Simulation summary

Formula; Symmetry; System; Method; Remark; Result; experiment
CdHgSTe; Pmm2; point defect P_Te, 25% P doping; PBE+D3(BJ); -; computed E_LUMO − E_HOMO 0.000 eV; -
Mg₂CdZnS₄; I-42m; point defect Sb_Zn, +1.2% (001) epitaxial strain, dopant fraction 1/4; rSCAN; -; "cell spin magnetic moment 1 Bohr magnetons; largest atomic spin magnetic moment 0.262 Bohr magnetons"; -
2H-WS2; P63/mmc; sheet, 5 layers; LDA (VWN); -; computed electronic band gap 1.03 eV; WS2 (2H, P63/mmc): optical gap 1.99 eV (monolayer, film, photoluminescence)
ZrPtSi₂(100) slab; Pmn2₁; 8.1 Å thin film; LDA; -; E_vac − E_F 4.35 eV; -
BaMn₂P₂; -; thin film exposing the (101) face, around 11 angstroms thick, outermost phosphorus swapped out for antimony; GGA-PBE; -; E_vac − E_F 4.25 eV; -
Ag₂CuAl(010) slab; Cm; 7.4 Å thin film; GGA-PBEsol; -; E_vac − E_F 4.39 eV; -
Si₅C₃Ge₂; R3m; point defect B_C (site 3 of 3), 8.33% B doping; GGA-PBEsol; -; density of states within about 0.4 eV of the Fermi energy 0.198 states/eV per atom; -
Mg₂InAl₃O₈; Cm; point defect V_O⁰ (site 7 of 8), 56-site supercell; HSE06+D3(BJ)-ATM; -; "computed width of the largest electronic gap close to E_F 2.787 eV; computed E_LUMO − E_HOMO 2.787 eV"; -
Li₃AgCl₃Br(100) slab; I4mm; 5.2 Å thin film; HSE03; -; computed electronic band gap 4.47 eV; -
HfTiN(010) slab; Cmmm; 3.7 Å thin film; MACE-MPA-0 (machine-learned potential); -; γ_surf 2.23 J/m²; -
GeSb2SeTe3; R3m; sheet, 1 layer; HSE; doubtful; CBM depth below vacuum 3.97 eV; -
Ba₃Al₃SiGe₂(10-10) slab; R32; 8.7 Å thin film; r2SCAN+D3(BJ); -; computed electronic band gap 0.00 eV; -
BN; P-6m2; sheet, 3 layers; SCAN; -; ionization energy 6.02 eV; -
CuAl2-type Zr₂Rh(101) slab; -; 10.5 Å thin film; r²SCAN; -; density of states within about 0.2 eV of the Fermi energy 1.207 states/eV per atom; -
B2 ruthenium aluminide(110) slab; Pm-3m; 8.4 Å thin film; PET-OMat-S (machine-learned potential); -; γ_surf 2.10 J/m²; -
Ti₂WGe₆; C222; -; GGA-PBEsol; -; average volume per atom 15.2 Å³/atom; -
Ruddlesden-Popper Ba2PbO4; I4/mmm; -; GGA-PBE; -; computed electronic band gap 1.28 eV; band gap 1.7 eV (tetragonal, powder)
L12 Fe₃Pt(111) slab; -; 8.6 Å thin film; r²SCAN; -; computed electronic band gap 0.00 eV; -
zirconium titanate(100) slab; I-4m2; 7.8 Å thin film; HSEsol; -; CBM depth below vacuum 3.32 eV; -
CoNi₃; Cmmm; point defect Ni_Co⁰, supercell size: 32 atoms, chemical potential limit: Co-rich; PET-OMat-S (machine-learned potential); -; E_form -0.09 eV; -
orthorhombic MgSiN2; Pna21; (100) surface, 13.2 Å film; HSE06@PBE; -; CBM depth below vacuum 2.16 eV; -
CuZnS₂(11-20) slab; P3m1; 7.3 Å thin film; GGA-PBE; -; density of states within about 0.2 eV of the Fermi energy 0.563 states/eV per atom; -
MnP-type nickel monosilicide(100) slab; -; 7.8 Å thin film; GGA-PBE; -; γ_surf 2.08 J/m²; -
Nb₂CrMnP₂(100) slab; Pmn2₁; 3.5 Å thin film; GGA-PBEsol; -; γ_surf 2.68 J/m²; -
cubic double perovskite Ba₂CaMoO₆(110) slab; -; 8.8 Å thin film; r²SCAN; -; CBM depth below vacuum 3.11 eV; -
Ge3CSi12; I-4m2; -; GFN1-xTB (tight binding); -; average volume per atom 20.8 Å³/atom; -
NiCu2; Fm-3m; (111) surface, 6.3 Å film; PET-OMat-S (machine-learned potential); -; γ_surf 0.98 J/m²; -
D022 vanadium trialuminide; -; -; GGA-PBE; -; density of states within about 0.4 eV of the Fermi energy 0.288 states/eV per atom; -
Ga6Te3SeS2; -; neutral S vacancy in a sheet, 36-atom cell; PW91; doubtful; ionization energy 5.30 eV; -
AlGaN₂(11-20) slab; P3m1; 7.9 Å thin film; GGA-PBE; -; CBM depth below vacuum 3.64 eV; -
indium phosphide; -; point defect Cd_In, substituted fraction x = 1/16; SCAN; -; "computed width of the largest electronic gap close to E_F 0.935 eV; computed E_LUMO − E_HOMO 0.000 eV"; undoped InP (cubic (-43m), F-43m): band gap 1.35 eV
AgCuIn₂S₄(100) slab; I-4; 8.4 Å thin film; HSE; -; ionization energy 5.62 eV; -